tetragonal PdInSi (I4mm), constrained to the AuInSi lattice by DFT (PBEsol) → average nearest-neighbor distance 2.729 angstrom, mean distance between the palladium site and the 4 closest atoms 2.537 angstrom
trigonal TaNb$_{2}$CN$_{2}$ (P3m1), +1.5% equibiaxial strain in (0001), other strain components zero by DFT (PBEsol) → average nearest-neighbor distance 2.232 angstrom, shortest Nb–X distance (X in the first shell) 2.223 angstrom, maximum distance from Nb to its first-shell neighbors 2.273 angstrom
trigonal PdGa$_{2}$Si$_{2}$ (P$\bar{3}$m1), constrained to the PdAl$_{2}$Si$_{2}$ lattice by DFT-LDA → average nearest-neighbor distance 2.453 angstrom, mean distance between the gallium site and the 7 closest atoms 2.633 angstrom
monoclinic EuGa$_{2}$S$_{2}$Se$_{2}$ (Pm), +3% equibiaxial strain in (001), other strain components zero by DFT (PBE) → average nearest-neighbor distance 2.485 angstrom, shortest Se–X distance (X in the first shell) 2.434 angstrom, maximum distance from Se to its first-shell neighbors 2.485 angstrom
indium(II) telluride (InTe), 2D slab by DFT (PBE) → average nearest-neighbor distance 2.859 angstrom, vertical distance between the top and bottom atoms 3.753 angstrom, a 4.388 angstrom, cell length b 11.49 angstrom, mean distance between the tellurium site and the 3 closest atoms 2.904 angstrom
orthorhombic germanium(IV) oxide (GeO$_{2}$) (Fddd) by DFT (PBEsol) (remark: doubtful) → average nearest-neighbor distance 1.731 angstrom, cell length b 10.16 angstrom, mean distance between the germanium site and the 4 closest atoms 1.736 angstrom
BeZnSnGeP4 (I-4), +0.75% shear strain between [001] and [110] by DFT (PBEsol) → average nearest-neighbor distance 2.251 angstrom, shortest Be–X distance (X in the first shell) 2.160 angstrom, maximum distance from Be to its first-shell neighbors 2.169 angstrom
CrPTe$_{4}$, 2D slab by DFT (PBE) → average nearest-neighbor distance 2.543 angstrom, vertical distance between the top and bottom atoms 4.109 angstrom, a 8.052 angstrom, cell length b 12.82 angstrom, Te-site bond distance averaged over the first neighbor shell 2.522 angstrom
Ti$_{2}$Se$_{3}$S$_{3}$, 2D slab by DFT (PBE) → average nearest-neighbor distance 2.370 angstrom, vertical distance between the top and bottom atoms 5.948 angstrom, a 3.498 angstrom, cell length b 5.208 angstrom, mean distance between the titanium site and the 8 closest atoms 2.613 angstrom
InAlSe3 (C2/m), +4.5% uniaxial strain along [100], other dimensions held by DFT (PBEsol) → average nearest-neighbor distance 2.572 angstrom, shortest In–X distance (X in the first shell) 2.564 angstrom, maximum distance from In to its first-shell neighbors 2.737 angstrom
Zr2N2S (P63/mmc) by DFT (PBEsol) (remark: doubtful) → average nearest-neighbor distance 2.257 angstrom, c lattice constant 12.72 angstrom, mean distance between the zirconium site and the 4 closest atoms 2.135 angstrom; vs experiment: a = 3.611, c = 12.818 Å (diffraction)
tantalum disulphide (TaS$_{2}$), 2D slab, in-plane strain: +1%, biaxial by DFT (PBE) → average nearest-neighbor distance 2.487 angstrom, vertical distance between the top and bottom atoms 3.034 angstrom, shortest Ta–X distance (X in the first shell) 2.487 angstrom, maximum distance from Ta to its first-shell neighbors 2.487 angstrom
tetragonal MnFePtNi (P4mm), +3% equibiaxial strain in (100), other strain components zero by DFT-LDA → average nearest-neighbor distance 2.528 angstrom, shortest Fe–X distance (X in the first shell) 2.475 angstrom, maximum distance from Fe to its first-shell neighbors 2.686 angstrom
Hf3ZrSe8, sheet, +1.5% uniaxial strain along a shortest lattice vector by DFT (PBE) → average nearest-neighbor distance 2.688 angstrom, vertical distance between the top and bottom atoms 3.135 angstrom, shortest Se–X distance (X in the first shell) 2.684 angstrom, maximum distance from Se to its first-shell neighbors 2.712 angstrom, transverse in-plane strain ε$_{trans}$ -0.298 %
Sc2Sb2Se3Te3, sheet by DFT (PBEsol) → average nearest-neighbor distance 2.755 angstrom, vertical distance between the top and bottom atoms 6.852 angstrom, a 3.990 angstrom, cell length b 7.118 angstrom, mean distance between the scandium site and the 6 closest atoms 2.819 angstrom
WCrO$_{6}$, 2D slab by DFT (PBEsol) → average nearest-neighbor distance 1.718 angstrom, vertical distance between the top and bottom atoms 6.086 angstrom, a 3.581 angstrom, cell length b 3.837 angstrom, mean distance between the chromium site and the 5 closest atoms 1.834 angstrom
orthorhombic CdZn$_{3}$O$_{4}$ (Amm2), constrained to the MgZn$_{3}$O$_{4}$ lattice by DFT (PBE) → average nearest-neighbor distance 1.970 angstrom, mean distance between the cadmium site and the 4 closest atoms 2.130 angstrom
monoclinic Ta$_{2}$VC$_{3}$ (C2/c), +1.12% shear deformation between [100] and [010] by r2SCAN meta-GGA → average nearest-neighbor distance 2.135 angstrom, shortest V–X distance (X in the first shell) 2.088 angstrom, maximum distance from V to its first-shell neighbors 2.287 angstrom
orthorhombic TaNbCN (Pmm2), +2.4% equibiaxial strain in (010), other strain components zero by DFT (PBEsol) → average nearest-neighbor distance 2.255 angstrom, shortest N–X distance (X in the first shell) 2.258 angstrom, maximum distance from N to its first-shell neighbors 2.325 angstrom
Sc2AgGeN4 (P-6m2), +0.75% shear strain between [0001] and [11-20] by DFT (PBEsol) → average nearest-neighbor distance 2.032 angstrom, shortest Ag–X distance (X in the first shell) 2.073 angstrom, maximum distance from Ag to its first-shell neighbors 2.073 angstrom
39R-carborundum, +3% equibiaxial strain in (11$\bar{2}$0), other strain components zero by DFT (PBEsol) → average nearest-neighbor distance 1.912 angstrom, shortest C–X distance (X in the first shell) 1.911 angstrom, maximum distance from C to its first-shell neighbors 1.945 angstrom
AgBiPCl, 2D slab, in-plane strain: -1%, biaxial by r2SCAN meta-GGA → average nearest-neighbor distance 2.624 angstrom, vertical distance between the top and bottom atoms 4.525 angstrom, shortest Bi–X distance (X in the first shell) 2.699 angstrom, maximum distance from Bi to its first-shell neighbors 2.699 angstrom
Sb$_{2}$SeTe$_{2}$, 2D slab, in-plane strain: -1%, biaxial by DFT (PBE) → average nearest-neighbor distance 2.966 angstrom, vertical distance between the top and bottom atoms 7.355 angstrom, shortest Se–X distance (X in the first shell) 2.830 angstrom, maximum distance from Se to its first-shell neighbors 2.830 angstrom
trigonal RhNiCu (P3m1), constrained to the CoNiCu lattice by DFT (PBEsol) → average nearest-neighbor distance 2.429 angstrom, mean distance between the rhodium site and the 12 closest atoms 2.497 angstrom